Calculated properties

* KLaTi2O6 (space group P4/mmm), -2.4% biaxial strain in the (001) plane: GGA-PBE average volume per atom 11.9 Å³/atom
* fluorite-type NiSi$_2$: GGA-PBE average volume per atom 13.6 Å³/atom; vs experiment: volume = 13.17 Å³/atom (diffraction)
* V$_4$N (space group Pm$\bar{3}$m, No. 221): GGA-PBEsol average volume per atom 11.7 Å³/atom
* CdZnO2 (space group P-4m2): r²SCAN average volume per atom 13.9 Å³/atom
* Nb$_2$RuPt (space group P4/mmm, No. 123): GGA-PBEsol average volume per atom 15.6 Å³/atom
* hcp Mg (space group P63/mmc): GGA-PBEsol average volume per atom 22.5 Å³/atom; vs experiment: volume = 23.24 Å³/atom (diffraction)
* SnZn$_2$O$_3$ (space group Immm, No. 71): PET-OMat-S (machine-learned potential) average volume per atom 12.5 Å³/atom
* rutile TiO2 (space group P42/mnm): WC average volume per atom 10.3 Å³/atom; vs experiment: volume = 10.40 Å³/atom (diffraction)